Computed values

Compound	Symmetry	Case	Method	Remark	Computed energy gap [eV]	measured
rhombohedral LaAlO3	R-3c	+1.2% shear strain between [1-100] and [11-20]	HSE06	-	5.22	unstrained LaAlO3 (perovskite, R-3c): band gap = 5.6 eV
CuAlBr4	I-4	in the CuGaBr4 lattice	optB88-vdW	doubtful: it relaxed to a cell whose proportions differ from the given one's by over 8%	2.30	unstrained CuAlBr4 (P-42c): optical gap = 4.39 eV (powder, diffuse reflectance onset)
Pb3Bi4	P-43m	P = 2 GPa	PBEsol	-	0.00	-
Sr3Ga3Ge2TaO14	P321	(0001) biaxial strain, ε∥ = +3%, ε⊥ = 0	TM	-	3.39	-
Cd4SSe2Te	Amm2	-	LC-ωPBE	-	5.62	-
Mg3Zn3S4Se2	P3m1	+1% uniaxial strain along [1-100]	r2SCAN50	-	5.67	-
Sr2RuAlO6	Fm-3m	-	HSE06	not the ground state	1.82	-
orthorhombic CaZrO3	Pnma	+1.6% uniaxial strain along [010], other dimensions held	HSE06	-	5.59	-
Zn3STe2	C222	C222 site ordering	HSE06	-	1.18	-
LuF3	Pm-3m	+1.2% uniaxial strain along [001]	AM05	-	6.46	-
TaSe2	R-3m	(0001) biaxial strain, ε∥ = +1.6%, ε⊥ = 0	OFR2	-	0.00	unstrained TaSe2 (phase not stated): band gap = 0 eV (a metal, no gap)
LaTiO3	Imma	-	HSEsol	-	0.00	LaTiO3 (phase not stated): band gap = 0.2 eV (antiferromagnetic insulating state, below 125 K)
In3AlP3As	Amm2	-	GW (G0W0 from HSE06)	-	1.69	-
ZnPb2S2Se	C2	-	r2SCAN0	-	1.70	-
Ba2SrRuS6	I4/m	at 3 GPa	r2SCAN	-	0.00	-
Al2Ti2O7	Fd-3m	-	HSE06	-	2.00	-
Ta5V3N6	C2/m	-	BEEF-vdW	-	0.00	-
Sn2SiGeO8	I-4m2	-	r2SCAN	-	2.47	-
BiPTe3	R3m	-	rVV10	doubtful: the gap is so narrow that the bands may be crossed or inverted	0.08	-
K2TaAlO6	Fm-3m	-4.5% strain applied along the [001] axis	HISS	-	0.00	-
CaCu2Sn2	I4/mmm	-	HSE06	-	0.00	-
Si9C7	P3m1	-	r2SCAN+rVV10	-	0.00	-
Bi2YS4Cl	C2/m	at 1.5 GPa	HSE06	-	2.51	-
HfTa2S2Se4	P3m1	biaxially strained by +4.5% in the (0001) plane	HSE06+D3(BJ)	-	0.00	-
Ge3S2Te4	P3m1	(0001) biaxial strain, ε∥ = +1%, ε⊥ = 0	LDA	-	0.00	-
coesite (SiO2)	C2/c	biaxially strained by -1% in the (100) plane	HSE06	-	7.70	unstrained SiO2 (quartz, P3121): band gap = 9.0 eV (approximate)
CdSb2	P-3m1	-	TM	-	0.00	-
LuCuCdAs2	P3m1	in the LuCuZnAs2 lattice	HSEsol	-	0.49	-
Ca3ZnO	Pm-3m	-	HISS	-	0.00	-
BaAl2Ga2O7	P63/m	P = 4.5 GPa	r2SCAN+rVV10	-	4.84	-
MnNiZn2	I4/mmm	at 3 GPa	r2SCAN	-	0.00	-
C26H12S8	P-1	P = 2 GPa	DD-r2SCANH	-	2.29	-